Within PBE, Ga4Co2Nd (space group Cmcm, no. 63) is found to have a cell volume per atom of 17.1 Å³/atom.
vacancy-ordered double perovskite PtCs2Cl6 was studied in PET-OMat-S (machine-learned potential), where its cell volume per atom equals 32.9 Å³/atom. Experiment gives PtCs2Cl6 (Fm-3m) a volume of 29.41 Å³/atom (diffraction).